DFT results

Task: estimate the r²SCAN result for Li8SF6 (space group R-3) (remark: without LO-TO splitting).
Answer: top zone-centre optical mode 589 cm^-1

Task: estimate the rVV10 result for Sb2S2Te (space group R3m) (remark: without LO-TO splitting).
Answer: top zone-centre optical mode 234 cm^-1

Task: estimate the PBEsol result for LiZr3 (space group P63/mmc) (remark: without LO-TO splitting).
Answer: top zone-centre optical mode 378 cm^-1

Task: estimate the r2SCAN+D3(BJ)-ATM result for LiNbO3-type ZnTiO3 (space group R3c) (remark: without LO-TO splitting).
Answer: top zone-centre optical mode 788 cm^-1

Task: estimate the PBEsol result for Ag2MgSnCl6 (space group R3) (remark: without LO-TO splitting).
Answer: top zone-centre optical mode 247 cm^-1

Task: estimate the PET-OMat-S (machine-learned potential) result for Sn3S2BrCl (space group Cm) (on the lattice of Pb3S2BrCl) (remark: without LO-TO splitting).
Answer: top zone-centre optical mode 245 cm^-1

Task: estimate the PBEsol result for MgSiO3 (space group R3c) (remark: without LO-TO splitting).
Answer: top zone-centre optical mode 832 cm^-1
Experiment gives MgSiO3 (R-3) a highest zone-centre phonon of 802 cm⁻¹ (powder, 293 K, Raman spectroscopy).

Task: estimate the SevenNet-0 (machine-learned potential) result for BiSc2AlN4 (space group #47) (remark: without LO-TO splitting).
Answer: top zone-centre optical mode 660 cm^-1

Task: estimate the HSE06+D3(BJ) result for SiSe2F5 (space group #12) (+1.5% shear strain between [100] and [010]) (remark: without LO-TO splitting).
Answer: top zone-centre optical mode 836 cm^-1

Task: estimate the SevenNet-0 (machine-learned potential) result for Ag2CdSiSSe3 (space group #8) (+1% biaxial strain in the (001) plane) (remark: without LO-TO splitting).
Answer: top zone-centre optical mode 434 cm^-1

Task: estimate the HSE06 result for Ca2Pd3Ga (space group #166) (remark: without LO-TO splitting).
Answer: top zone-centre optical mode 230 cm^-1

Task: estimate the SevenNet-0+D3(BJ) (machine-learned potential) result for ZnSc2ZrN4 (space group #82) (remark: without LO-TO splitting).
Answer: top zone-centre optical mode 676 cm^-1

Q: What does r2SCAN+D3(BJ) give for Zr4P2Se3S (space group #6) (-2.25% uniaxial strain along [100]) (remark: without LO-TO splitting)?
A: The top zone-centre optical mode is 388 cm^-1.

Q: What does PET-OMAD-S (machine-learned potential) give for SrBePH (space group #156) (remark: without LO-TO splitting)?
A: The top zone-centre optical mode is 1393 cm^-1.

Q: What does SevenNet-l3i5 (machine-learned potential) give for YPb (space group #63) (remark: without LO-TO splitting)?
A: The top zone-centre optical mode is 119 cm^-1.

Q: What does r²SCAN give for AlSiP (space group #156) (-3% biaxial strain in the (0001) plane) (remark: without LO-TO splitting)?
A: The top zone-centre optical mode is 531 cm^-1.

Q: What does HSE06 give for RbLi2F3 (space group #139) (remark: without LO-TO splitting)?
A: The top zone-centre optical mode is 457 cm^-1.

Task: estimate the PBEsol result for CaMgHf2O6 (space group #44) (remark: without LO-TO splitting).
Answer: top zone-centre optical mode 795 cm^-1

Q: What does PET-OMat-S (machine-learned potential) give for Zr2N (space group I41/amd) (+4.5% biaxial strain in the (001) plane) (remark: without LO-TO splitting)?
A: The top zone-centre optical mode is 541 cm^-1.

Q: What does HSE06 give for Au2CuSbS4 (space group I-42m) (remark: without LO-TO splitting)?
A: The top zone-centre optical mode is 330 cm^-1.

Task: estimate the HSE06 result for SrMgPdGe2 (space group I-4m2) (+1.5% shear strain between [100] and [001]) (remark: without LO-TO splitting).
Answer: top zone-centre optical mode 280 cm^-1

Task: estimate the rVV10 result for GeSbTe3 (space group P21/m) (remark: without LO-TO splitting).
Answer: top zone-centre optical mode 168 cm^-1

Q: What does r²SCAN give for Zr2AlC MAX phase (space group #194) (remark: without LO-TO splitting)?
A: The top zone-centre optical mode is 566 cm^-1.

Q: What does SOGGA11 give for Rh2ZnAl (space group #225) (+1% uniaxial strain along [001]) (remark: without LO-TO splitting)?
A: The top zone-centre optical mode is 271 cm^-1.

Task: estimate the r²SCAN result for CoNi2Al3 (space group #123) (remark: without LO-TO splitting).
Answer: top zone-centre optical mode 387 cm^-1

Task: estimate the r2SCAN+D3(BJ) result for AlSnSe3 (space group #162) (remark: without LO-TO splitting).
Answer: top zone-centre optical mode 317 cm^-1

Task: estimate the HSE06+D3(BJ) result for ZrPb2S5Se (space group P3m1) (remark: without LO-TO splitting).
Answer: top zone-centre optical mode 335 cm^-1

Task: estimate the PBEsol result for TiMoN (space group #129) (on the lattice of HfMoN) (remark: without LO-TO splitting).
Answer: top zone-centre optical mode 554 cm^-1

Q: What does HSE06 give for NaSbSe2 (space group #166) (remark: without LO-TO splitting)?
A: The top zone-centre optical mode is 196 cm^-1.

Task: estimate the AM05 result for ordered Sr0.5Ca0.5S (space group #166) (remark: without LO-TO splitting).
Answer: top zone-centre optical mode 250 cm^-1

Q: What does HSE06 give for Ba4PbO5 (space group #79) (remark: without LO-TO splitting)?
A: The top zone-centre optical mode is 411 cm^-1.

Q: What does HSE06 give for TaNi (space group #63) (remark: without LO-TO splitting)?
A: The top zone-centre optical mode is 291 cm^-1.